{"formula": "fluorite-type AuGa2", "xc": "HSEsol", "V/N [Å³ per atom]": 18.4, "lab value": "volume = 18.57 Å³/atom (diffraction)"}
{"formula": "tetragonal BaO2", "sg": "I4/mmm", "xc": "BLYP", "unit-cell edge length a [angstrom]": 3.893, "lattice parameter c [angstrom]": 7.046, "lab value": "a = 3.807, c = 6.83 Å"}
{"formula": "stibiocolumbite (NbO4Sb)", "xc": "HSEsol", "unit-cell edge length a [angstrom]": 5.505, "lattice constant b [angstrom]": 4.891, "lattice parameter c [angstrom]": 11.763, "lab value": "a = 5.557, b = 4.932, c = 11.795 Å (diffraction, on the paper's own axes)"}
{"formula": "monoclinic O11Pr2Te4", "sg": "C2/c", "xc": "PBEsol", "unit-cell edge length a [angstrom]": 12.624, "lattice constant b [angstrom]": 5.242, "lattice parameter c [angstrom]": 16.319, "lattice angle β [deg]": 105.79}
{"formula": "Li2B4O7", "sg": "I41cd", "xc": "BLYP", "clamped-ion dielectric permittivity ε(∞)": 2.46}
{"formula": "rhombohedral Ni3O6Te", "sg": "R3", "case": "using the r2SCAN+U-optimized structure", "xc": "HISS", "calculated band gap [eV]": 4.42, "lab value": "optical gap = 2.6 eV (roughly, the onset of strong interband transitions, at 4.2 and 300 K, from optical transmittance, on a single crystal)"}
{"formula": "LaNi12B6", "sg": "Cmc21", "xc": "MS2", "V/N [Å³ per atom]": 10.1, "lab value": "volume = 10.37 Å³/atom (diffraction)"}
{"formula": "rhombohedral Na3Li(SO4)2·6H2O", "sg": "R3c", "xc": "LDA", "elastic stiffness c33 [GPa]": 68.2, "elastic stiffness c44 [GPa]": 16.6, "elastic stiffness c66 [GPa]": 19.3}
{"formula": "CoP3", "sg": "Im-3", "xc": "PET-OMATPES (a learned potential that was trained on r²SCAN), at its own relaxed structure and not DFT's", "V/N [Å³ per atom]": 14.2, "lab value": "volume = 14.33 Å³/atom (diffraction)"}
{"formula": "Ag5IO6", "sg": "R-3c", "case": "on the r2SCAN structure", "xc": "r²SCANh", "calculated direct band gap [eV]": 1.03, "lab value": "band gap = 1.4 eV (optical)"}
{"formula": "skutterudite CeRu4Sb12", "xc": "revPBE", "spin moment at the Ce site [Bohr magnetons]": 0.74}
{"formula": "monoclinic BiCsGeS4", "sg": "P2_1/c", "xc": "PBEsol", "V/N [Å³ per atom]": 28.1, "lab value": "volume = 28.72 Å³/atom (153 K, diffraction)"}
{"formula": "cubic Mo3Sb7", "sg": "Im-3m", "xc": "HSE06", "heat of formation [eV/atom]": -0.05}
{"formula": "triclinic B4Be4Na2O11", "sg": "P1", "xc": "r²SCANh", "calculated band gap [eV]": 6.57}
{"formula": "BiTaO4", "sg": "Pnna", "xc": "r²SCAN+rVV10, corrected for spin-orbit coupling", "heat of formation [eV/atom]": -2.40}
{"formula": "B2 CoHf", "sg": "Pm-3m", "xc": "r²SCAN+D3", "unit-cell edge length a [angstrom]": 3.154, "lab value": "a = 3.165 Å (primitive cubic, powder, mechanically alloyed)"}
{"formula": "ferroelectric Bi2Nb2O9Sr", "xc": "r²SCAN+D3", "unit-cell edge length a [angstrom]": 24.786, "lattice constant b [angstrom]": 5.549, "lattice parameter c [angstrom]": 5.555, "lab value": "a = 25, b = 5.506, c = 5.506 Å (diffraction, on the paper's own axes)"}
{"formula": "tetragonal O4PbW", "xc": "r²SCANh", "calculated direct band gap [eV]": 4.52, "lab value": "band gap = 4.7 eV (thermoluminescence and photocurrent)"}
{"formula": "Cs2HgSn3Se8", "sg": "P212121", "xc": "HSE06+D3", "heat of formation [eV/atom]": -0.71}
{"formula": "cubic DyNiSb", "sg": "F-43m", "case": "geometry: r2SCAN", "xc": "HISS", "remark": "4f levels left out", "calculated band gap [eV]": 0.44, "lab value": "band gap = 0.13 eV (quoted experiment)"}
{"formula": "monoclinic AsK3S11Ta2", "sg": "Cc", "xc": "PBE0", "unit-cell edge length a [angstrom]": 14.469, "lattice constant b [angstrom]": 12.934, "lattice parameter c [angstrom]": 9.691, "lattice angle β [deg]": 99.01}
{"formula": "crednerite CuMnO2", "xc": "PBEsol", "spin moment at the Mn site [Bohr magnetons]": 3.04, "lab value": "ordered moment = 3.03 μB (for Mn, 4 K, neutron powder diffraction)"}
{"formula": "rock-salt HRb", "sg": "Fm-3m", "xc": "optB88-vdW", "heat of formation [eV/atom]": -0.30, "lab value": "formation enthalpy = -12 kcal/mol (rock-salt, 298 K)"}
{"formula": "gamma-N4Si3", "xc": "MS2", "V/N [Å³ per atom]": 8.2, "lab value": "N4Si3 (P63/m): volume = 10.39 Å³/atom (200 K, diffraction)"}